[GGA-PBEsol] InScN2 (#122): lowest optical-branch frequency at the BZ center (negative for an imaginary mode) = 132.2 cm^-1, average high-frequency dielectric constant = 6.773, orientationally averaged refractive index in the long-wavelength limit = 2.603, refractive index difference n_e − n_o = 0.011
[HSE06+D3(BJ)] W3MoS8 (Pmm2): heat of formation = -1.0 eV per atom
[optB88-vdW] LaPtP (#109): cell volume per atom = 21 Å³/atom
[GGA-PBEsol] BaSr3ZnAu (#25): heat of formation = -0.2 eV per atom
[r²SCAN+D4] K2MgH3F (Immm), at 1.5 GPa: lowest optical-branch frequency at the BZ center (negative for an imaginary mode) = 120.0 cm^-1, average high-frequency dielectric constant = 2.653, orientationally averaged refractive index in the long-wavelength limit = 1.629
[r²SCAN] Sc5Ga3N8 (#166) (remark: doubtful): lattice thermal conductivity parallel to c (300 K) = 7.315 W/m-K
[BLYP] Rb2AsBr5 (#107): calculated energy gap = 2.7 eV
[r²SCAN] Y6WO12 (#148): unit-cell edge length a = 9.762 Å, unit-cell edge length c = 9.324 Å, ρ = 5.886 g/cm³, mean nearest-neighbour distance = 2.093 Å, average distance between Y and its 7 nearest neighbours = 2.349 Å; vs experiment: a = 9.755, c = 9.313 Å (powder X-ray diffraction); Y6WO12 (Fm-3m): density 6000 kg/m³